formula	symmetry	case	method	remark	result	experimental value
C6H12N2S4	P-1	-	PBEsol+D3(BJ)	doubtful	hole mass (harmonic mean over directions) 1.524 m_e	-
SrSi4O9	P-6c2	-	TM	-	mean electron mass 0.51 electron masses	-
Hf4CrFe3	P4/mmm	-	DFT-PBEsol	-	density of states within about 0.2 eV of the Fermi level 0.644 states/eV per atom; spin polarisation near the Fermi level -43.91 %; largest spin moment on one atom 1.334 μB	-
C15H10Se2	P-1	-	rVV10	-	mean electron mass 2.89 electron masses	-
Ti3MoB4	R-3m	-	PET-OMat-S (machine-learned potential)	-	shear modulus (Hill average) 88.91 GPa; Young's modulus (Hill average) 230.9 GPa; elastic constant C11 313.9 GPa; elastic constant C12 108.9 GPa; elastic constant C13 151.8 GPa; elastic constant C33 265.9 GPa	-
Ag2AuAl	P4/mmm	-	DFT-PBEsol	without LO-TO splitting	top optical phonon 252 cm⁻¹	-
PbB2ZrO6	R-3	-	DFT-PBEsol	-	volume 12.3 Å³ per atom	-
Y4AsP2Sb	Imma	Imma order with 62% unlike pairs	DFT-r2SCAN	-	energy of formation -1.68 eV per atom	-
PbSn2HgSe4	Imma	ordered Imma structure with 62% unlike-atom pairs	SCAN	doubtful: it includes the strain energy of another functional's geometry	energy relative to the P2/m order -0.071 meV/atom	-
C4H10N4S2	P-1	at 4 GPa	r2SCAN+D3(BJ)	doubtful: the cell isn't fully relaxed	hole mass (harmonic mean over directions) 1.923 m_e	-
NaSbTe2	C2/c	-	DFT-HSE06	-	lattice constant a 8.845 Å; lattice constant b 9.268 Å; lattice constant c 7.684 Å; density 4.993 g/cm³; mean distance to the nearest neighbour 2.898 Å	NaSbTe2 (cubic, Fm-3m): density 5.24 g/cm³ (X-ray density, metastable, quenched)
Au2Al	C2/c	-	DFT-PBEsol	-	volume 16.5 Å³ per atom	-
orthorhombic silicon disulfide	Ibam	under biaxial strain of -4.5% in the (010) plane	HSE06+D3	-	volume 24.6 Å³ per atom	unstrained SiS2 (Ibam): volume 24.96 Å³/atom (diffraction)
PuPb	Cmmm	-	DFT (LDA)	-	density of states within about 0.4 eV of the Fermi level 2.771 states/eV per atom; spin polarisation near the Fermi level 83.35 %; largest spin moment on one atom 5.319 μB	-
GaAlNSb	P2/m	-	DFT-r2SCAN	doubtful: the k-mesh, or the interpolation on it, may be too coarse	energy of formation -0.13 eV per atom	-
Ag7Zr6F31	R-3	uniaxial strain ε = +0.5% along [11-20]	DFT-HSE06	-	mean electron mass 0.72 electron masses	-
C6H6O4	P2_1	at p = 2 GPa	SevenNet-0+D3(BJ) (machine-learned potential)	-	volume 8.4 Å³ per atom	C6H6O4 (P21) at ambient pressure: volume 9.73 Å³/atom (173 K, diffraction)
Cu2CdGeTe4	Fmm2	-	DFT-HSE06	-	calculated band gap 0.68 eV	-
MnPt2Pd8	C2/m	spin-polarized, FM	DFT-r2SCAN	-	net moment 0.63 μB per atom	-
GdAu2Si2	P4/nmm	-	BEEF-vdW	-	net moment 1.38 μB per atom	-
LaAg5Se4	C2/m	lattice fixed to that of LaAg5S4	DFT-HSE06	-	calculated band gap 0.74 eV	-
MnFe4Pd2Ni	P4/mmm	-	PET-OMat-S (machine-learned potential)	without LO-TO splitting	top optical phonon 259 cm⁻¹	-
GeCl3	R-3	-	HSE06+D3	doubtful	hole mass (harmonic mean over directions) 2.452 m_e	-
MgPd3	Pmmn	at 3 GPa	DFT-r2SCAN	-	longest distance from Pd to its first shell of neighbours 2.817 Å; change in volume -1.976 %	-